Computed values

Ta3NbCo8Ga4 [Pm-3m], ↑↓↑↓ spin stacking of (111) planes / PBEsol / volume 12.6 A^3/atom
MgCd3Se3Te [Pmm2] / N12 / density of states within about 0.2 eV of the Fermi energy 0.185 states/eV per atom
NbCrMo2C2N2 [P-3m1] / MACE-MPA-0 (machine-learned potential) / enthalpy of formation -0.29 eV atom⁻¹
Cs2N3I [P4/mbm], using the Cs2N3Br cell parameters / r2SCAN / c33 32.31 GPa / c44 13.10 GPa / Poisson's ratio (Voigt–Reuss–Hill average) 0.305 / longitudinal acoustic velocity (polycrystalline average) 2.973 km s⁻¹ / aggregate shear-wave velocity VS 1.575 km s⁻¹ / θD from elastic constants 172.9 K
PdPtSi2 [Pmc21] / SevenNet-l3i5 (machine-learned potential) (remark: without LO-TO splitting) / top zone-centre optical mode 361 1/cm
BaZrN2 [P4/nmm], +3% uniaxial deformation along [001] / r2SCAN / hole eff. mass (directional harmonic avg.) 0.543 m_0 / E_strain 4.367 meV per atom / uniaxial stress (tension positive) 2.569 GPa
TbTe [Fm-3m], +2% biaxial strain parallel to (110), zero out-of-plane strain / PBEsol (remark: doubtful: the cells may be in different spin or electronic states, so their differences needn't come from the stated change) / magnetic moment per atom 2.79 μ_B/atom
CoRuCuAl2 [P4mm], applied [001]–[100] shear of +3.6% / HSE06 / density of states within about 0.2 eV of the Fermi energy 0.483 states/eV per atom
VClBr3 [Pmn21], external pressure of 2 GPa / OFR2 / magnetic moment per atom 0.20 μ_B/atom
MgLi2SnSe4 [I-4] / HSE06 / conduction-band effective mass 0.32 m_0
AuTlI4 [C2/m], at 2 GPa / LDA / volume 33.0 A^3/atom
Ge5SiC4 [Imm2], external pressure of 9 GPa / r2SCAN / volume 13.0 A^3/atom
CuV2Se4 [C2/m] / MACE-MPA-0 (machine-learned potential) / arithmetic mean of the Voigt and Reuss shear moduli 22.28 GPa / Hill-averaged Young's modulus 56.81 GPa / Poisson's ratio (Voigt–Reuss–Hill average) 0.275 / longitudinal acoustic velocity (polycrystalline average) 3.425 km s⁻¹ / aggregate shear-wave velocity VS 1.908 km s⁻¹ / θD from elastic constants 238.5 K
Sc8Sn4TeSe3 [R-3m] / PET-OMat-S (machine-learned potential) / compression modulus 62 GPa
Rh3IrAl4 [P4/mmm], -2% biaxial strain in the (110) plane / PBEsol / volume 12.9 A^3/atom
In2Ga2NSb3 [R-3m] / HSE12s / volume 21.5 A^3/atom
C10H6Br2N2O4 [P-1] / rVV10 / volume 12.2 A^3/atom
C4O2S4 [P21/c], at 0.5 GPa / LDA / hole eff. mass (directional harmonic avg.) 3.595 m_0
double perovskite Ca3WO6, +1.2% uniaxial deformation along [100] / r2SCAN / longest W–X distance (X = first-shell neighbor) 1.943 Å / average lateral strain -0.334 %
Ag2SiS3 [Cc], using the Ag2GeS3 cell parameters / r2SCAN / calculated lowest direct bandgap 1.624 eV
RbKNaSb [P63mc] / r2SCAN / lowest q = 0 optical phonon frequency ν_opt (minus sign if imaginary) 33.47 1/cm
SrNbB4 [P6/mmm] / r2SCAN / density of states within about 0.2 eV of the Fermi energy 0.293 states/eV per atom / arithmetic mean of the Voigt and Reuss shear moduli 172.1 GPa / Hill-averaged Young's modulus 391.4 GPa / c11 453.4 GPa / c12 46.58 GPa / c13 65.66 GPa
Ba2IrAu [R3m], +2.4% (0001) biaxial strain / r2SCAN / unit-cell edge length a 4.707 Å / lattice constant c 25.15 Å / crystal density 6.854 g/cm3 / mean distance to the closest neighbouring atom 3.037 Å / minimum distance from Au to its nearest neighbors 2.717 Å / longest Au–X distance (X = first-shell neighbor) 2.717 Å
C18H12N6NiS4 [P-1], external pressure of 3 GPa / rVV10 (remark: doubtful: the cell isn't fully relaxed) / volume 10.9 A^3/atom [measured: C18H12N6NiS4 (P-1) at ambient pressure: volume 12.39 Å³/atom (15 K, diffraction)]
Pb3TaTi2O9 [P-3m1] / LDA / density of states within about 0.4 eV of the Fermi energy 0.246 states/eV per atom
Pt2B [Pnnm], external pressure of 4 GPa / r2SCAN / volume 12.9 A^3/atom
Rb4SnPb3Br12 [I4/m] / HSE06 / calculated lowest direct bandgap 2.200 eV
Cd6TiO8 [Fm-3m], external pressure of 4 GPa / r2SCAN / volume 13.2 A^3/atom
CrCu3 [Pm-3m] / r2SCAN (remark: not the ground state) / crystal density 7.994 g/cm3 / mean distance to the closest neighbouring atom 2.612 Å / unit-cell edge length a 3.694 Å / mean distance between the copper site and the 12 closest atoms 2.612 Å
MgNiSn2O6 [R3], in the ferromagnetic phase / TASK / calculated energy band gap 2.68 eV
NiPd5In4 [C2/m] / optB88-vdW (remark: doubtful) / density of states within about 0.2 eV of the Fermi energy 0.406 states/eV per atom
YIrIn [C2/m] / PBEsol (remark: without LO-TO splitting) / top zone-centre optical mode 194 1/cm